Task: estimate the r²SCAN result for ThAl (Cmcm) (+2.4% uniaxial strain along [100]).
Answer: volume 27 Å³/atom

Task: estimate the PBE result for InGaN2 (Pmc21).
Answer: longest distance from In to its first shell of neighbours 2.189 Å

Task: estimate the PET-OMat-S (machine-learned potential) result for Ge₂N₂O (Cmc2₁) (+1% biaxial strain in the (001) plane).
Answer: volume 14 Å³/atom
In the lab, unstrained Ge2N2O (Cmc21) shows a volume of 13.68 Å³/atom (diffraction).

Task: estimate the PBEsol result for Na3SbS4 (I-43m).
Answer: longitudinal speed of sound in a polycrystal 3.377 km/s and elastic Debye temperature 176.4 K

Q: What does r²SCAN+D3(BJ) give for PbHgTe₂ (R3m) (+3.6% biaxial strain in the (0001) plane, other dimensions held)?
A: The hole mass (harmonic mean over directions) is 0.553 m_e, the energy relative to the unstrained cell is 19.81 meV/atom and the mean in-plane stress, positive in tension is 2.190 GPa.

Task: estimate the PBE result for Pb₂RuZrO₆ (I4/m).
Answer: net magnetic moment 0.2 μB/atom

Task: estimate the PBEsol result for Fe3Rh (Fm-3m) (on the lattice of Fe3Al).
Answer: density of states within about 0.2 eV of the Fermi level 0.839 states/eV per atom, mean Fermi velocity 2.696 10⁵ m/s, spin polarisation near the Fermi level 4.64 % and largest spin moment on one atom 2.655 μB

Task: estimate the PBEsol result for MnHgPI (P3m1).
Answer: mean Fermi velocity 2.235 10⁵ m/s and largest spin moment on one atom 3.159 μB

Task: estimate the PBEsol result for L12 Au₃Ni (Pm-3m) (at 8 GPa).
Answer: lattice constant a 3.919 Å, density 17.92 g/cm³, mean distance to the nearest neighbour 2.771 Å, shortest distance from Au to its first shell of neighbours 2.771 Å, longest distance from Au to its first shell of neighbours 2.771 Å and change in volume -3.851 %

Task: estimate the PBE result for Mg₂CdZnS₄ (I-42m) (+1.2% biaxial strain in the (001) plane).
Answer: volume 23 Å³/atom

Task: estimate the PBE0@PBE result for CdHgZn₂S₄ (Cm) (-2.4% biaxial strain in the (010) plane).
Answer: calculated band gap 2.6 eV

Q: What does PBE0 give for RbNiCl₃ (P6₃/mmc) (+2% uniaxial strain along [0001])?
A: The calculated band gap is 4.8 eV.